{"compound": "Ge2SSe", "space_group": "Pmc21", "system": "sheet, 1 layer", "method": "HSE06@PBE", "IP [eV]": 4.82, "observed": "Ge2SSe (alloy, Pnma): ionisation energy 5.6 eV (XPS)"}
{"compound": "In6Ga2Se3S5", "system": "freestanding sheet", "method": "DFT-LDA", "remark": "doubtful", "IP [eV]": 6.44}
{"compound": "LaYGeI2", "space_group": "R3m, No. 160", "system": "freestanding sheet, layer number N = 1", "method": "r²SCAN+rVV10", "remark": "doubtful", "IP [eV]": 5.00}
{"compound": "orthorhombic strontium tin oxide (100) surface", "space_group": "Pnma, No. 62", "system": "film thickness 11.6 Å", "method": "GGA-PBE", "IP [eV]": 6.02, "observed": "SrSnO3 (Pnma): ionisation energy 7.923 eV (film, 11 nm, in situ UPS)"}